[r²SCAN] tetragonal palladium aluminum silicide Pd5AlSi in P4/mmm: plasma frequency = 5.25 eV, rms Fermi velocity = 7.85 ×10⁵ m/s, resistivity times mean free path = 14.5 ×10⁻¹⁶ Ω m², lowest plasma frequency = 5.03 eV, highest plasma frequency = 5.67 eV, resistivity times mean free path along best axis = 12.1 ×10⁻¹⁶ Ω m²
[r2SCAN+rVV10] monoclinic sodium neodymium samarium telluride Na3Nd2SmTe6 in C2/m: formation energy = -1.58 eV per atom
[r2SCAN+rVV10] monoclinic Ba2GaSiP in P2_1/m: electron density of states mass = 1.6 m_e, effective density of conduction states at 300 K = 4.9e+19 per cm³, distance to the next conduction band = 0.00 eV, hole mass = 0.28 m_e, hole density of states mass = 0.62 m_e, effective density of valence states at 300 K = 1.2e+19 per cm³
[r2SCAN+rVV10 shifted to the HSE06 gap] rhombohedral NdSI in R-3m (remark: 4f levels left out): onset of direct absorption at 1 per μm = 3.61 eV, calculated onset above band gap = 0.34 eV, onset of direct absorption at 10 per μm = 4.16 eV, direct absorption at 589 nm = 0.00 per μm, efficiency of an ideal solar cell 0.5 μm thick by direct absorption = 0.7 %
[r2SCAN+U] YW2MoO8 in P2/c: mean Bader charge (Y) = 2.28 e, mean Bader charge (W) = 2.88 e, mean Bader charge (Mo) = 2.04 e, mean Bader charge (O) = -1.26 e
[r²SCAN] orthorhombic barium lanthanum copper oxide Ba2LaCu4O8 in Cmmm: nearest neighbours (Cu–O) = 1.81 Å, nearest neighbours (La–O) = 2.52 Å, nearest neighbours (Ba–O) = 2.78 Å
[r2SCAN+rVV10] triclinic C4H10CaN2O5 in P-1: volume = 8.3 Å³ per atom [measured: volume 8.92 Å³/atom (296 K, diffraction)]
[r2SCAN+U+rVV10] Fe2OsBr8 in C2/m: hole mass (normal to the ab plane) = 2.8 m_e, hole mass (along b) = 2.8 m_e, hole mass (along a) = 15 m_e
[r²SCAN] MnNi5Se in P4/mmm: plasma frequency = 2.22 eV, rms Fermi velocity = 2.34 ×10⁵ m/s, resistivity times mean free path = 27.0 ×10⁻¹⁶ Ω m², lowest plasma frequency = 1.63 eV, highest plasma frequency = 2.46 eV, resistivity times mean free path along best axis = 21.1 ×10⁻¹⁶ Ω m²
[r²SCAN] tetragonal intermetallic Fe4Pd15Bi in P4/mmm: nearest neighbours (Fe–Pd) = 2.72 Å, nearest neighbours (Pd–Pd) = 2.72 Å, nearest neighbours (Pd–Bi) = 2.77 Å
[r2SCAN+rVV10] SrLa2Se4 in Pnma: nearest neighbours (La–Se) = 2.90 Å, nearest neighbours (Sr–Se) = 3.18 Å
[r2SCAN+rVV10] monoclinic sodium strontium protactinium sulfide Na3Sr2PaS6 in C2/m: mean Bader basin volume (Na) = 9.6 Å³, mean Bader basin volume (Sr) = 18.4 Å³, mean Bader basin volume (Pa) = 18.7 Å³, mean Bader basin volume (S) = 34.8 Å³